{"compound": "Na2AlInSi4O12", "space_group": "C2", "system": "(001) in-plane biaxial strain of +1.2%", "method": "DFT-PBE", "atomic volume [Å³/atom]": 11.4}
{"compound": "titanium (Ti)", "space_group": "P6/mmm", "method": "DFT-PBEsol", "atomic volume [Å³/atom]": 16.5, "measured": "Ti (P63/mmc): volume = 17.66 Å³/atom (diffraction)"}
{"compound": "boron nitride (BN)", "space_group": "P63/mmc", "method": "rVV10", "atomic volume [Å³/atom]": 9.2, "measured": "volume = 9.04 Å³/atom (diffraction)"}
{"compound": "MgB2CGe", "space_group": "Pmn21", "method": "DFT-PBEsol", "atomic volume [Å³/atom]": 12.5}